Calculated properties

Formula; Symmetry; Case; Theory; Remark; Result; experiment
1T-hafnium diselenide; -; two-dimensional structure, 4-layer; PBE0@PBE; -; E_vac − E_VBM 6.2 eV; -
rock-salt hafnium carbide; -; (110)-oriented surface, 11.5 Å thin film; PBE; -; electronic density of states near the Fermi level (within about 0.2 eV) 0.358 states/eV per atom; -
Mn3Si; Fm-3m; -; r2SCAN; doubtful; cell volume per atom 11 Å³ per atom; volume 11.71 Å³/atom (diffraction)
AsSbSeTe2; Imm2; -; PET-OMAD-S (machine-learned potential); -; heat of formation 0.0 eV atom⁻¹; -
SiGe2N4; P1; In_Ge center (site 6 of 8), sublattice concentration 1/8; PBE; -; "net spin magnetization integrated over the cell 0.999 μ_B; largest single-site spin moment (m_max) 0.129 μ_B"; -
CuPt-type Ga2AsSb; -; -; PET-OMat-S (machine-learned potential); -; heat of formation -0.2 eV atom⁻¹; -
stishovite (silica); -; (100)-oriented surface, 10.5 Å thin film; LDA; -; E_vac − E_VBM 8.9 eV; SiO2 (amorphous): ionisation energy 9.4 eV
PbSnTe2; R-3m; neutral Pb interstitial, 28-atom cell, from the pure elements; PBEsol; -; ΔE_f 2.2 eV; -
gamma-CuTi; -; -; PBEsol; -; electronic density of states near the Fermi level (within about 0.4 eV) 0.619 states/eV per atom; -
sodium nitrite; Imm2; (110)-oriented surface, 14.8 Å thin film; revTPSS; -; E_vac − E_VBM 5.7 eV; -
Al2In5P7; Cm; Hg_Al center (site 1 of 2), sublattice concentration 1/6; PW91; doubtful: it includes the strain energy of another functional's geometry; ΔE_sub 1.8 eV; -
Ru2ThGe2; I4/mmm; (100)-oriented surface, 8.5 Å thin film; r2SCAN+rVV10; -; electronic density of states near the Fermi level (within about 0.2 eV) 0.647 states/eV per atom; -